{"formula": "LiScPtSi", "sg": "No. 216", "xc": "WC", "V/N [Å^3/atom]": 14.6}
{"formula": "rhombohedral InSe", "case": "uniaxial [1-100] strain of -3%", "measured": "unstrained InSe (gamma (layered), R3m): highest zone-centre phonon = 227 cm⁻¹ (Raman)", "xc": "PBEsol+D3(BJ)", "remark": "without LO-TO splitting", "highest Γ-point phonon frequency [cm^-1]": 240}